Ni5SbGe2S8 (P1), close dopant pair by DFT-HSE06 => N(E) within ~0.4 eV of EF 0.427 states/eV per atom
W3Nb4 (P1) by r2SCAN+SOC => N(E) within ~0.4 eV of EF 0.782 states/eV per atom
Fe2Y2CSi2 (C2/m), neutral missing Fe atom, simulation box of 28 atoms by DFT-HSE06 => N(E) within ~0.4 eV of EF 0.316 states/eV per atom
Ti6Bi2N (P-3m1) by DFT-PBEsol => N(E) within ~0.4 eV of EF 1.058 states/eV per atom
Bi3Sc9CN2 (P-3m1) by DFT-HSE06 => N(E) within ~0.4 eV of EF 0.627 states/eV per atom, mixing enthalpy with respect to Pm-3m Sc3BiN and Pm-3m Sc3BiC -3.118 meV/atom
Ga2PdCaGe (I4mm) by DFT-PBEsol => N(E) within ~0.4 eV of EF 0.325 states/eV per atom
Al3PdMg3Ge2 (P-62m) by DFT-r2SCAN => N(E) within ~0.4 eV of EF 0.216 states/eV per atom
Ni (Fm-3m) by MS0 => N(E) within ~0.4 eV of EF 1.040 states/eV per atom, spin polarisation of the electronic states near the Fermi level -74.07 %, largest local magnetic moment (spin contribution) 0.822 μ_B; vs experimental value: ordered moment = 0.6 μB (for Ni, reduced to saturation at 0 K)